With PBEsol, we obtain for SrLaGaO4 in I4mm (+2% uniaxial strain along [110]) a theoretical band gap of 3.30 eV. With PBEsol, we obtain for Sb2PCl in P3m1, No. 156 (P = 1.5 GPa) a lattice parameter a of 3.754 Å, a lattice constant c of 23.48 Å, a ρ_calc of 5.388 g/cm³, an average nearest-neighbour interatomic distance of 2.773 Å, a minimum first-shell distance around P of 2.570 Å and a longest P bond length in the first coordination shell of 2.625 Å. With bond-order (force field), we obtain for ordered Cd0.5Zn0.5Te in Cm, No. 8 (under biaxial strain of +1.5% in the (001) plane) a strain energy E_s of 2.936 meV per atom and a mean in-plane stress (negative in compression) of 0.975 GPa. With PBEsol, we obtain for RuNiGeSi in Pm, No. 6 a D(E) averaged from about 0.2 eV below to about 0.2 eV above E_F of 0.382 states/eV per atom. With PBE, we obtain for NiAl2 in Immm, No. 71 (under biaxial strain of -0.8% in the (001) plane) a D(E) averaged from about 0.2 eV below to about 0.2 eV above E_F of 0.281 states/eV per atom, an average Fermi velocity of 7.493 10⁵ m/s, a strain energy E_s of 0.967 meV per atom and a mean in-plane stress (negative in compression) of -1.121 GPa. With PBEsol, we obtain for Ca2ScTaO6 in P4/mmm (remark: doubtful) an electron effective mass of 0.42 m_e. As measured, InN (P63mc) at ambient pressure has a volume of 15.39 Å³/atom (diffraction). Calculations on rock-salt InN (P = 6 GPa) with PBE yield a volume of 12.8 Å³ per atom. With PBE, we obtain for Ta2NbSi6 in C222 (-1% biaxial strain in the (001) plane) a volume of 14.4 Å³ per atom.